DFT results

Formula; Space group; Case; experimental value; Functional; Remark; Result
perovskite strontium hafnium sulfide (100) surface; -; film thickness 10.6 Å; -; DFT-r2SCAN; -; calculated smallest direct gap 1.949 eV
Sc₂GeTe (112̄0) surface; R3m; film thickness 9.9 Å; -; PET-OMAD-S (machine-learned potential); -; surface energy 1.19 J/m²
Tl₂HgSiSe₄ (001) surface; I4̄2m; film thickness 13.4 Å; -; DFT-r2SCAN; -; calculated band gap 0.00 eV
ScRu2Ge2; I4/mmm; Ga substituting for Ge, 10% Ga; -; DFT-r2SCAN; -; "lattice constant a 4.202 Å; lattice constant c 9.546 Å; mean distance from the doped site to its 5 nearest neighbours 2.435 Å; change in volume per atom 0.164 %"
NbFePd₁₄; P4/mmm; Co at the Pd position (Co_{Pd}) (site 4 of 5), 1 of 28 replaced; -; DFT-HSE06; -; "density of states within about 0.4 eV of the Fermi level 0.498 states/eV per atom; spin polarisation near the Fermi level -16.31 %; net spin moment of the cell 11.54 μB; largest spin moment on one atom 3.819 μB"
HfPdIn₂; P4/mmm; Zn at the In position (Zn_{In}), 1 of 16 replaced; -; DFT-r2SCAN; -; density of states within about 0.4 eV of the Fermi level 0.399 states/eV per atom
ordered MgSe₀.₂₅Te₀.₇₅; R3m; Br at the Se position (Br_{Se}), 1 of 4 replaced; -; mBEEF; doubtful: the moment doesn't fit the electron count, so bands are partly filled on this k-mesh; "calculated widest gap near the Fermi level 2.481 eV; calculated gap between filled and empty levels 0.000 eV"
Cu₅SnAs; P4/mmm; Pb at the As position (Pb_{As}), 1 of 4 replaced; -; DFT-HSE06; doubtful; substitution energy 1.54 eV
ScRhCu₂ (100) surface; I4/mmm; film thickness 3.7 Å; -; DFT-PBEsol; -; density of states within about 0.2 eV of the Fermi level 0.429 states/eV per atom
potassium metaniobate (KNbO₃); Pm; -; KNbO3 (Pm): a = 4.05, b = 3.992, c = 4.021 Å (nanostructure, on the paper's own axes); DFT-PBEsol; -; "lattice constant a 4.013 Å; lattice constant b 3.960 Å; lattice constant c 4.049 Å"
AlSiP₃; Pnma; -; -; SCAN; -; calculated smallest direct gap 1.535 eV
CeNiSi₄; Cmcm; -; -; PET-OMat-S (machine-learned potential); -; volume 16.3 Å³ per atom
Ca₂YCu₂; P4/mbm; Mn at the Cu position (Mn_{Cu}), 1 of 12 replaced; -; HSE12s; doubtful; net spin moment of the cell 4.603 μB
aluminium diboride (AlB₂); P6/mmm; Ge at the Al position (Ge_{Al}), 1 of 8 replaced; -; DFT-HSE06; -; substitution energy 2.61 eV
SiBiTe3; R-3; sheet, 3 layers; -; rVV10; -; cleavage energy 0.37 J/m²
NaCl-type potassium bromide; -; -; refractive index = 1.529 (at 8700 nm); GW (G0W0 from r2SCAN); -; "onset of strong absorption (10 per μm) 7.472 eV; reflectance at 589 nm 4.713 %; refractive index at 589 nm 1.555; extinction coefficient at 589 nm 0.000; refractive index at 193 nm 1.774; extinction coefficient at 193 nm 0.000"
Co₂PtNi₂; -; (110)-cut slab, thickness t ≈ 7 Å (ordered-cell indices); -; DFT-r2SCAN; -; "density of states within about 0.2 eV of the Fermi level 1.072 states/eV per atom; spin polarisation near the Fermi level -68.76 %; largest spin moment on one atom 2.097 μB"
ordered Rb₁.₅K₀.₅NaBi; P3m1; Se at the Bi position (Se_{Bi}) (site 1 of 2), 1 of 8 replaced; -; DFT (LDA); -; calculated gap between filled and empty levels 0.000 eV
Mg₃Ag₂Ga₉ (100) surface; C2/m; film thickness 12.0 Å; -; HSE12; doubtful: it includes the strain energy of another functional's geometry; surface energy 0.78 J/m²
Nb₂RhAl₃ (101̄0) surface; P6₃/mmc; film thickness 9.0 Å; -; DFT-HSE06; -; calculated band gap 0.00 eV
hexagonal bismuth orthophosphate; P3₁21; Sb at the P position (Sb_{P}), 1 of 6 replaced; -; SevenNet-l3i5 (machine-learned potential); -; substitution energy 4.95 eV
SrZnF₄ (001) surface; I4₁/a; film thickness 5.8 Å; -; DFT-PBEsol; -; surface energy 0.45 J/m²
ScAgTe₂ (112̄0) surface; P3̄m1; film thickness 10.4 Å; -; HISS+SOC; -; calculated band gap 1.62 eV
InAl₂C; P6₃/mmc; Zn at the In position (Zn_{In}), 1 of 8 replaced; -; DFT-r2SCAN; -; density of states within about 0.4 eV of the Fermi level 0.168 states/eV per atom
Cu10Zn8InSn; I4/mmm; -; -; DFT-r2SCAN; -; volume 13.4 Å³ per atom
BaCu₂Si; P6₃/mmc; -; -; DFT (LDA); -; density of states within about 0.2 eV of the Fermi level 0.380 states/eV per atom
gamma-Nb₄N₃; I4/mmm; Ce at the Nb position (Ce_{Nb}) (4-fold site), x_Ce = 12.5%; -; r2SCAN+SOC; -; density of states within about 0.4 eV of the Fermi level 0.557 states/eV per atom
CaFeGaO₄; Cmcm; neutral Li in an interstitial position (Liᵢ), supercell size: 28 atoms; -; DFT-r2SCAN; -; largest shift of a host atom 0.342 Å
MgScZr2; Pmm2; (110) surface, 10.3 Å film; -; DFT-HSE06; -; work function 3.88 eV
Hf₂ZrCo₃; P4/mmm; Cu at the Co position (Cu_{Co}) (14-fold site), 1 of 12 replaced; -; DFT-PBEsol; -; "density of states within about 0.4 eV of the Fermi level 0.944 states/eV per atom; spin polarisation near the Fermi level -3.25 %; net spin moment of the cell 6.311 μB; largest spin moment on one atom 0.832 μB"
ordered Sc₀.₇₅Ga₀.₂₅N; C2/m; Sn at the Ga position (Sn_{Ga}), 1 of 4 replaced; -; DFT-HSE06; -; "calculated widest gap near the Fermi level 1.637 eV; calculated gap between filled and empty levels 0.000 eV"
tetragonal scheelite bismuth vanadium tetraoxide (101) surface; -; film thickness 9.3 Å; -; PBEsol+U; -; electron affinity 3.29 eV